{"compound": "Ce2PdIn8", "space_group": "P4/mmm", "system": "at 1 GPa", "method": "PBEsol", "maximum site-projected spin moment [Bohr magnetons]": 0.477}
{"compound": "RbH3Cu2S2O10", "space_group": "C2/m", "method": "LDA+U", "remark": "not the ground state", "maximum site-projected spin moment [Bohr magnetons]": 0.681}
{"compound": "C6H8Cl6Cu2N4", "space_group": "P-1", "method": "optB88-vdW", "remark": "not the ground state", "maximum site-projected spin moment [Bohr magnetons]": 0.492}
{"compound": "VOF2", "space_group": "Imm2", "system": "spins up-up-down-down", "method": "B3LYP", "maximum site-projected spin moment [Bohr magnetons]": 1.064, "relative energy (FM start = 0) [meV per V atom]": -0.130}
{"compound": "V2WMoS8", "space_group": "Imm2", "method": "HSE06+D3(BJ)", "maximum site-projected spin moment [Bohr magnetons]": 1.135}
{"compound": "MnS6F2", "space_group": "C2/m", "system": "ferromagnetic order", "method": "PBEsol+U+SOC", "maximum site-projected spin moment [Bohr magnetons]": 4.642, "largest orbital moment magnitude on any atom [Bohr magnetons]": 0.002}
{"compound": "Mn2N", "space_group": "P-31m", "system": "120° spin structure", "method": "PBEsol", "maximum site-projected spin moment [Bohr magnetons]": 1.589, "energy relative to the ferromagnetically initialized state [meV per Mn atom]": -15.02, "near-Fermi-level density of states (DOS, window half-width ≈ 0.2 eV) [states/eV per atom]": 1.082, "measured": "Mn2N (orthorhombic, Pbcn): ordered moment = 1.6 μB (for Mn, 120 K)"}
{"compound": "Mg4NiO5", "space_group": "C2/m", "system": "uud state", "method": "PBEsol", "maximum site-projected spin moment [Bohr magnetons]": 1.522, "ΔE with respect to the FM-start solution [meV per Ni atom]": 6.741}
{"compound": "ErSeI", "space_group": "Pmmn", "method": "HSE06+D3(BJ)", "remark": "not the ground state", "maximum site-projected spin moment [Bohr magnetons]": 2.999}
{"compound": "EuIr4Rh4Co4", "space_group": "I4/mmm", "method": "PBE+U", "maximum site-projected spin moment [Bohr magnetons]": 6.620}
{"compound": "NiAg2Mn2O6", "space_group": "R3", "method": "rMS-RPBEl", "maximum site-projected spin moment [Bohr magnetons]": 2.772}
{"compound": "CsScMnCl6", "space_group": "P312", "method": "LDA", "maximum site-projected spin moment [Bohr magnetons]": 4.473}
{"compound": "tetragonal Sr3Ru2O7", "system": "-2% (110) biaxial strain", "method": "HISS", "maximum site-projected spin moment [Bohr magnetons]": 1.292}
{"compound": "C14H8Fe2N6O4S4", "space_group": "P-1", "system": "at 4 GPa", "method": "LDA+U", "maximum site-projected spin moment [Bohr magnetons]": 3.016}
{"compound": "MnS2", "space_group": "P6_3mc", "system": "↑↓↑↓ spin order", "method": "HSE06", "maximum site-projected spin moment [Bohr magnetons]": 3.379, "measured": "MnS2 (Pa-3): ordered moment = 5 μB (for Mn, 4.2 K)"}
{"compound": "NiB2O4", "space_group": "C2/c", "system": "↑↓↑↓ spin order", "method": "WC", "maximum site-projected spin moment [Bohr magnetons]": 1.574, "ΔE with respect to the FM-start solution [meV per Ni atom]": -0.628}
{"compound": "MgNiO2", "space_group": "Pmmm", "method": "r2SCAN", "maximum site-projected spin moment [Bohr magnetons]": 1.532}
{"compound": "FeI3", "space_group": "R-3", "method": "HISS", "maximum site-projected spin moment [Bohr magnetons]": 4.010}
{"compound": "RbErS2", "space_group": "R-3m", "method": "B3LYP", "maximum site-projected spin moment [Bohr magnetons]": 2.954}
{"compound": "Li2EuGeS4", "space_group": "I-42m", "system": "-0.75% (100) biaxial strain", "method": "M05-2X", "maximum site-projected spin moment [Bohr magnetons]": 6.869}
{"compound": "CaCoF5", "space_group": "C2/m", "system": "-3% biaxial strain in the (001) plane, other dimensions held", "method": "PBEsol", "remark": "doubtful: the cell isn't fully relaxed", "maximum site-projected spin moment [Bohr magnetons]": 3.033, "E_strained − E_unstrained [meV atom⁻¹]": 26.75, "average in-plane stress (tensile positive) [GPa]": -8.553}
{"compound": "MnSe2", "space_group": "P-3m1", "system": "parallel magnetic moments", "method": "LDA+SOC", "maximum site-projected spin moment [Bohr magnetons]": 2.633, "largest orbital moment magnitude on any atom [Bohr magnetons]": 0.027, "measured": "MnSe2 (cubic, Pa-3): ordered moment = 5 μB (for Mn, 4.2 K)"}
{"compound": "FeB", "space_group": "Pnma", "system": "spins 90° spiral", "method": "LDA", "maximum site-projected spin moment [Bohr magnetons]": 0.153, "measured": "FeB (Pnma): ordered moment = 1.1 μB (for Fe, 4 K, magnetisation)"}
{"compound": "CsErO2", "space_group": "R-3m", "method": "r2SCAN+SOC", "maximum site-projected spin moment [Bohr magnetons]": 2.853, "largest orbital moment magnitude on any atom [Bohr magnetons]": 0.945}
{"compound": "CaReF6", "space_group": "R-3", "system": "-2.4% strain applied along the [0001] axis", "method": "B1WC", "maximum site-projected spin moment [Bohr magnetons]": 2.597, "median photon energy hν for optical transitions [eV]": 12.98}
{"compound": "Mn2CoZn", "space_group": "F-43m", "method": "r2SCAN", "remark": "not the ground state", "maximum site-projected spin moment [Bohr magnetons]": 3.663}
{"compound": "Ca2MnI6", "space_group": "P-31m", "system": "P = 1 GPa", "method": "r2SCAN", "maximum site-projected spin moment [Bohr magnetons]": 4.484}
{"compound": "Mn2HfZr2S8", "space_group": "C2/m", "method": "r2SCAN", "maximum site-projected spin moment [Bohr magnetons]": 4.379}
{"compound": "C14H12CoN2O10", "space_group": "P-1", "method": "mTASK", "maximum site-projected spin moment [Bohr magnetons]": 2.801}
{"compound": "FeTi2S4", "space_group": "Fd-3m", "system": "at 4 GPa", "method": "WC", "maximum site-projected spin moment [Bohr magnetons]": 2.255}
{"compound": "BaCoSe2O8", "space_group": "R-3", "system": "parallel magnetic moments", "method": "B1WC", "maximum site-projected spin moment [Bohr magnetons]": 2.683}
{"compound": "LiMnBiO", "space_group": "Pmma", "method": "r2SCAN+rVV10", "maximum site-projected spin moment [Bohr magnetons]": 3.448}